Simulation summary

| formula | space group | system | functional | remark | result | expt. |
|---|---|---|---|---|---|---|
| hexagonal CdO (0001) | P6₃/mmc | 7.1 Å thick layer | TASK | - | VBM depth below vacuum 4.98 eV | - |
| rhombohedral In₄GaTe₃Se₂ (010) | R3m | 8.4 Å thick layer | DFT (LDA) | doubtful: it includes the strain energy of another functional's geometry | specific surface energy 0.39 J/m² | - |
| orthorhombic IrPdSi₂ (010) | Pmc2₁ | 12.1 Å thick layer | optB88-vdW | - | electron work function 4.40 eV | - |
| hexagonal Hf₃Ta₂Ge₃ | P6₃/mcm | Sn_Ge, 1-in-12 replacement | DFT-HSE06 | doubtful: it includes the strain energy of another functional's geometry | ΔE_sub 1.22 eV | - |
| hexagonal IrB₃ (11-20) | P-6m2 | 7.3 Å thick layer | PET-OMAD-S (machine-learned potential) | - | specific surface energy 2.27 J/m² | - |
| BaFeRhAs2 | I-4m2 | - | SevenNet-0 (machine-learned potential) | - | E_form -0.74 eV/atom | - |
| tetragonal Sr₂Pt₃AgAl₄ | P-4m2 | neutral Va_Sr, 30-atom supercell, referenced to the pure elements | r²SCAN+SOC | doubtful: it includes the strain energy of another functional's geometry | E_f 3.19 eV | - |
| tetragonal Hf₄VN₄ (100) | I4/m | 10.3 Å thick layer | DFT-r2SCAN | - | density of states N(E) averaged over approximately EF ± 0.2 eV 0.498 states/eV per atom | - |
| tetragonal PtCu₂ (001) | I4₁/amd | 22.3 Å thick layer | DFT-PBEsol | - | electron work function 5.37 eV | - |
| monoclinic CaAu₃Sn₃ (010) | P2₁/m | 4.7 Å thick layer | vdW-DF2 | - | electron work function 3.56 eV | - |
| ReOF₂ | - | neutral Va_O in a sheet, supercell of 32 atoms | HISS | doubtful | computed largest gap near EF 0.877 eV | - |
| triclinic Mn₂V₂O₇ | P-1 | - | HSE12 | - | computed largest gap near EF 2.134 eV; computed HOMO-LUMO energy gap ΔEHL 2.134 eV; max. atomic spin moment ms 4.535 μB | Mn2V2O7 (alpha, triclinic, P-1): ordered moment 5.19 μB (single crystal, for Mn, 4 K, single-crystal neutron diffraction refinement); Mn2V2O7 (beta, monoclinic thortveitite-like, C2/m): band gap 1.75 eV (powder, UV-vis diffuse reflectance) |
| monoclinic MgAl₂GeO₆ | C2/c | - | DFT-PBEsol | without LO-TO splitting | ω_max(Γ) 859 cm⁻¹ | - |
| tetragonal Ag₆SnSb | P4/mmm | - | r²SCAN+SOC | - | density of states N(E) averaged over approximately EF ± 0.4 eV 0.268 states/eV per atom | - |
| tetragonal YScAuAg | P4mm | - | r²SCAN+SOC | - | E_form -0.63 eV/atom | - |
| orthorhombic AgHgSI | Pmma | Se_I (6-fold site), 1-in-8 replacement | DFT-r2SCAN | - | a-axis lattice constant 9.921 angstrom; b-axis lattice constant 4.651 angstrom; c-axis lattice parameter 10.17 angstrom; average distance from the impurity site to the 6 nearest atoms 3.080 angstrom; ΔV_atom/V_atom -1.853 % | - |
| In5Cl3I2 | C2/m | (100) surface, 6.3 Å film | DFT-PBEsol | - | specific surface energy 0.09 J/m² | - |
| monoclinic Hf₂CoSb | P2₁/m | - | DFT-r2SCAN | - | computed energy band gap 0.00 eV | - |
| MnBiNbO5 | P1 | Cd substituting for Bi, 1 in 4 | PBEsol+DMFT | - | maximum long-time d-shell magnetic moment in the paramagnetic phase 4.835 μB; maximum equal-time d-shell moment 4.852 μB | - |
| orthorhombic AgAlSSe | I2₁2₁2₁ | Zn_Al, 1-in-8 replacement | DFT-HSE06 | - | computed largest gap near EF 2.331 eV; computed HOMO-LUMO energy gap ΔEHL 0.000 eV; max. atomic spin moment ms 0.130 μB | - |
| trigonal Ti₃AgS₆ | P-31c | neutral Tiᵢ, supercell of 40 atoms | DFT-r2SCAN | - | max. displacement of host atoms 0.205 angstrom | - |
| tetragonal HfPt₆Cu | P4/mmm | Mn_Cu, 1-in-4 replacement | DFT-HSE06 | - | density of states N(E) averaged over approximately EF ± 0.4 eV 0.587 states/eV per atom; spin polarization P close to the Fermi level 0.43 %; max. atomic spin moment ms 4.432 μB | - |
| Nb4VRu | Cmmm | - | DFT-PBEsol | - | volume per atom 16.0 Å³ per atom | - |
| YAgSe2 | P-421m | (100) surface, 9.9 Å film | TASK | - | CBM depth below vacuum 3.74 eV | - |
| rhombohedral In₅N₃P₂ | R3m | neutral Va_N (site 1 of 3), 30-atom supercell, referenced to the pure elements | DFT-r2SCAN | - | E_f 1.47 eV | - |
| MnFe4Co2Ni | I4/mmm | neutral Mn vacancy, 32-atom cell, from the pure elements | BEEF-vdW | doubtful: it includes the strain energy of another functional's geometry | E_f 1.23 eV | - |
| tetragonal CoGaGe (100) | P4/nmm | 5.9 Å thick layer | DFT (LDA) | doubtful: it includes the strain energy of another functional's geometry | specific surface energy 1.52 J/m² | - |
| PdNiCu2 | R-3m | (11-20) surface, 5.2 Å film | HSEsol | doubtful | electron work function 4.34 eV | - |
| Zr3N2 | R3m | - | DFT-PBEsol | - | lowest zone-center optical phonon frequency (negative if imaginary) 84.65 cm⁻¹ | - |
| Li2CuPS4 | Aem2 | - | sX-LDA | - | computed energy band gap 3.16 eV | - |
| rhombohedral ordered Sn₀.₀₆₂₅Ge₀.₀₆₂₅Si₀.₈₇₅ | R3m | neutral Va_Si (site 7 of 14), 48-atom supercell, referenced to the pure elements | DFT (LDA) | doubtful: it includes the strain energy of another functional's geometry | E_f 3.73 eV | - |
| Pt5Zn2Al | Pbam | (100) surface, 10.8 Å film | DFT-r2SCAN | - | specific surface energy 1.93 J/m² | - |